Simulation summary

tin(II) sulfide [Cmc21] by evGW0 → theoretical bandgap 1.6 eV [measured: SnS (Pnma): band gap = 1.01 eV (powder, diffuse reflectance spectroscopy)]
AsH2NaO4 [P21/c] by r2SCAN+rVV10 → mass density 3.97 g/cm3, decomposition energy ΔE_d (compound minus competing phases) 80 meV atom⁻¹, cohesive energy per atom 3.91 eV/atom
Br6Mg2Zr [P3m1] by DFT (r2SCAN) → ε_elec from r2SCAN 5.63
NaBiPd2F8 [I422] by r2SCAN+rVV10 → magnetic moment 0.0 μB/atom